DFT results

- CuCoBC (space group Amm2): GGA-PBEsol near-Fermi-level density of states (DOS, window half-width ≈ 0.2 eV) 0.525 states/eV per atom, average v_F 2.728 10⁵ m/s
- Cu2SeI2 (space group Pmmm), in the unit cell of Cu2SeBr2: r2SCAN+D3(BJ) near-Fermi-level density of states (DOS, window half-width ≈ 0.2 eV) 0.829 states/eV per atom
- Ni3IrSi4 (space group Pm), under biaxial strain of +0.75% in the (010) plane: rSCAN near-Fermi-level density of states (DOS, window half-width ≈ 0.2 eV) 0.252 states/eV per atom
- TiFe (space group Pm-3m): GGA-PBEsol near-Fermi-level density of states (DOS, window half-width ≈ 0.2 eV) 0.305 states/eV per atom, average v_F 4.604 10⁵ m/s, shear modulus (VRH average) 101.0 GPa, E_Hill 261.2 GPa, c11 414.9 GPa, c12 107.9 GPa [expt.: C11 310 GPa (B2 (CsCl type), ultrasonic resonance and velocity), C12 86 GPa (B2 (CsCl type), ultrasonic resonance and velocity)]
- Cr2NbSi6 (space group C222), under biaxial strain of +2% in the (001) plane: AM05 near-Fermi-level density of states (DOS, window half-width ≈ 0.2 eV) 0.428 states/eV per atom
- breithauptite (NiSb) (space group P63/mmc), +2% biaxial strain in the (0001) plane, other dimensions held: GGA-PBEsol near-Fermi-level density of states (DOS, window half-width ≈ 0.2 eV) 0.569 states/eV per atom, average v_F 5.705 10⁵ m/s, E_strained − E_unstrained 11.39 meV atom⁻¹, average in-plane normal stress (+ tensile, − compressive) 5.260 GPa
- Si2CGe (space group R3m), uniaxial [0001] strain of -0.5%: GFN1-xTB (tight binding) near-Fermi-level density of states (DOS, window half-width ≈ 0.2 eV) 0.115 states/eV per atom, E_strained − E_unstrained 0.226 meV atom⁻¹, tension-positive uniaxial stress -1.087 GPa
- B2 HfPt (space group Pm-3m): GGA-PBE near-Fermi-level density of states (DOS, window half-width ≈ 0.2 eV) 0.790 states/eV per atom, average v_F 6.228 10⁵ m/s, shear modulus (VRH average) 33.41 GPa, E_Hill 94.56 GPa, c11 210.2 GPa, c12 173.5 GPa
- Ni3Al (space group Fm-3m): LAK near-Fermi-level density of states (DOS, window half-width ≈ 0.2 eV) 0.728 states/eV per atom, average v_F 2.997 10⁵ m/s
- Hg2Th (space group P63/mmc): WC near-Fermi-level density of states (DOS, window half-width ≈ 0.2 eV) 0.412 states/eV per atom
- MoTiK2S6 (space group P4/mmm), under 6 GPa: r²SCAN near-Fermi-level density of states (DOS, window half-width ≈ 0.2 eV) 0.419 states/eV per atom
- beta1-Cu3Al (space group Fm-3m): DFT-LDA near-Fermi-level density of states (DOS, window half-width ≈ 0.2 eV) 0.260 states/eV per atom, average v_F 12.15 10⁵ m/s
- HfTaNbN3 (space group P3m1): r²SCAN near-Fermi-level density of states (DOS, window half-width ≈ 0.2 eV) 0.372 states/eV per atom
- CdO (space group Fm-3m): MS2 (remark: doubtful) near-Fermi-level density of states (DOS, window half-width ≈ 0.2 eV) 0.041 states/eV per atom
- Au3Zn (space group Pm-3m): GGA-PBEsol near-Fermi-level density of states (DOS, window half-width ≈ 0.2 eV) 0.320 states/eV per atom, average v_F 9.727 10⁵ m/s, shear modulus (VRH average) 22.05 GPa, E_Hill 63.23 GPa, c11 176.8 GPa, c12 150.4 GPa
- TiReSi (space group P-62m): r²SCAN near-Fermi-level density of states (DOS, window half-width ≈ 0.2 eV) 0.222 states/eV per atom